Calculated properties

BeMg3Se2Te2 (Pmm2) by PBEsol -> volume 26.8 A^3/atom
In2SrF4 (I4/mmm, no. 139) by LDA -> volume 17.0 A^3/atom
Al5As2Sb3 (Imm2, no. 44) by r2SCAN (remark: doubtful: two programs disagree under PBEsol) -> electron effective mass m* 0.37 m_e
Mg3SSe2 (Immm, no. 71), -1% (001) biaxial strain by r²SCAN+rVV10 -> volume 19.0 A^3/atom
Nb2Ti2GeSi (P4mm, no. 99) by r²SCAN+SOC -> electronic density of states near the Fermi level (within about 0.2 eV) 0.590 states/eV per atom
TbRu2B2 (I4/mmm, no. 139) by MACE-MPA-0 (machine-learned potential) -> bulk elastic modulus 83 GPa
CoPt3 (C2/m, no. 12), +1.2% (001) biaxial strain by PBEsol -> net magnetic moment μ 0.71 μB/atom [measured: unstrained Co0.25Pt0.75 (Pm-3m): saturation moment per atom 0.61 μB]
LaY2TiO (P4/mmm, no. 123), keeping the LaY2ZrO lattice by HSE06 -> net magnetic moment μ 0.57 μB/atom
BiGaF6 (R-3, no. 148) by SevenNet-l3i5 (machine-learned potential) -> volume 16.4 A^3/atom
ZrPtZn2 (Cmcm) by PBEsol -> density 10.75 g/cc, nearest-neighbor distance averaged over all atoms 2.600 Å, a 5.601 Å, lattice constant b 10.89 Å, length of lattice vector c 4.224 Å, average distance from the Zn site to its 12 nearest neighbors 2.852 Å
β-selenious anhydride, +1.6% (001) biaxial strain by evGW@r²SCAN -> computed direct gap E_g,dir 6.442 eV
A15 Mo3Ge (Pm-3n) by HSE06 -> volume 14.8 A^3/atom
BaAl2SnO6 (R-3, no. 148) by PBEsol -> electron effective mass m* 0.42 m_e
MoNbRuCu (P2/m, no. 10), keeping the TaNbRuCu lattice by r2SCAN -> electronic density of states near the Fermi level (within about 0.2 eV) 0.775 states/eV per atom, mean Fermi velocity ⟨v_F⟩ 4.231 10⁵ m/s, intraband plasma frequency ω_p (isotropic average) 5.614 eV, direction-averaged ρλ 8.230 10⁻¹⁶ Ω m²
Ta3NbAs4 (C2, no. 5) by PET-OMAD-S (machine-learned potential) -> volume 17.1 A^3/atom
Sr2HfO3F2 (P4/nmm, no. 129) by HISS -> computed band-gap energy 6.04 eV